{"formula": "Au₃AgIn", "sg": "P3m1", "case": "-2% (0001) biaxial strain", "xc": "DFT (LDA)", "mean atomic volume [A^3/atom]": 19.0}
{"formula": "GaAlNAs", "sg": "P3m1", "xc": "DFT-PBE", "mean atomic volume [A^3/atom]": 16.7}
{"formula": "LN-type ZnSnO₃", "case": "under uniaxial strain of +1% in the [112̄0] direction", "xc": "MACE-MPA-0 (machine-learned potential)", "mean atomic volume [A^3/atom]": 11.7}
{"formula": "Ca₄CI₄", "sg": "I4/mmm", "xc": "SevenNet-0 (machine-learned potential)", "mean atomic volume [A^3/atom]": 29.5}
{"formula": "Sn₃Ge", "sg": "C2/m", "case": "under uniaxial strain of +1.5% in the [100] direction", "xc": "SevenNet-0 (machine-learned potential)", "remark": "doubtful: it relaxed to a cell whose proportions differ from the given one's by over 8%", "mean atomic volume [A^3/atom]": 27.0}
{"formula": "Hf₂TiN₃", "sg": "P3̄m1", "xc": "CHGNet 0.3.0 (machine-learned potential)", "mean atomic volume [A^3/atom]": 11.0}
{"formula": "Ba₂SnPbO₆", "sg": "Fm3̄m", "case": "+1.6% (110) biaxial strain", "xc": "DFT-PBEsol", "mean atomic volume [A^3/atom]": 15.1}
{"formula": "Ge2ZrSiO6", "sg": "P4/mmm", "xc": "SevenNet-l3i5 (machine-learned potential)", "mean atomic volume [A^3/atom]": 12.1}
{"formula": "Fe₃Pt₃Pd₂Ni₄", "sg": "Pmm2", "xc": "DFT-PBE", "mean atomic volume [A^3/atom]": 13.3}
{"formula": "LaPbAlNbO₆", "sg": "F4̄3m", "case": "-1.5% (001) biaxial strain", "xc": "DFT-r2SCAN", "mean atomic volume [A^3/atom]": 11.9}
{"formula": "MgZrN₂", "sg": "R3̄m", "xc": "DFT-PBE", "mean atomic volume [A^3/atom]": 11.6}
{"formula": "TaAg₂", "sg": "I4/mmm", "case": "pressure: 9 GPa", "xc": "DFT-r2SCAN", "mean atomic volume [A^3/atom]": 16.3}
{"formula": "Sc3Al2N5", "sg": "R-3m", "xc": "DFT-PBEsol", "mean atomic volume [A^3/atom]": 10.0}
{"formula": "Au₂HgSn", "sg": "P6̄m2", "case": "pressure: 0.5 GPa", "xc": "PET-OMat-S (machine-learned potential)", "mean atomic volume [A^3/atom]": 23.6}
{"formula": "dreyerite (BiVO₄)", "case": "pressure: 12 GPa", "xc": "PET-OMAD-S (machine-learned potential)", "mean atomic volume [A^3/atom]": 13.1, "measured": "BiVO4 (I41/amd) at ambient pressure: volume = 14.63 Å³/atom (diffraction)"}
{"formula": "KYAg10", "sg": "P6/mmm", "xc": "PET-OMAD-S (machine-learned potential)", "mean atomic volume [A^3/atom]": 20.2}
{"formula": "Mo₆C₅", "sg": "C2/m", "xc": "PET-OMat-S (machine-learned potential)", "mean atomic volume [A^3/atom]": 11.4}
{"formula": "Mg₃ZnO₄", "sg": "Pm3̄m", "xc": "LAK", "mean atomic volume [A^3/atom]": 9.5}
{"formula": "MoSi2-type Hf₂Cu", "sg": "I4/mmm", "xc": "PET-MAD-S 1.6 (machine-learned potential)", "mean atomic volume [A^3/atom]": 18.4, "measured": "volume = 18.64 Å³/atom (diffraction)"}
{"formula": "LaRu₃Si₂", "sg": "P6/mmm", "case": "-1.2% (0001) biaxial strain", "xc": "PET-OMAD-S (machine-learned potential)", "mean atomic volume [A^3/atom]": 16.1, "measured": "unstrained LaRu3Si2 (P63/m): volume = 16.55 Å³/atom (diffraction)"}
{"formula": "Ru₅Co", "sg": "P3̄m1", "xc": "DFT-PBE", "mean atomic volume [A^3/atom]": 13.4}
{"formula": "B2 ZnPd", "sg": "Pm3̄m", "xc": "DFT-PBE", "mean atomic volume [A^3/atom]": 14.5, "measured": "ZnPd (P4/mmm): volume = 14.06 Å³/atom (diffraction)"}
{"formula": "Li₆SiWS₈", "sg": "P4̄2m", "xc": "PET-MAD-S 1.6 (machine-learned potential)", "mean atomic volume [A^3/atom]": 26.6}
{"formula": "Cu₂InGaS₄", "sg": "I4̄", "case": "-1% (001) biaxial strain", "xc": "DFT-PBE", "mean atomic volume [A^3/atom]": 20.3}